{"compound": "willemite-II Si₃N₄", "system": "-1% biaxial strain in the (001) plane", "method": "PET-OMAD-S (machine-learned potential)", "volume [A^3/atom]": 9.5, "experimental value": "unstrained Si3N4 (P63/m): volume 10.39 Å³/atom (200 K, diffraction)"}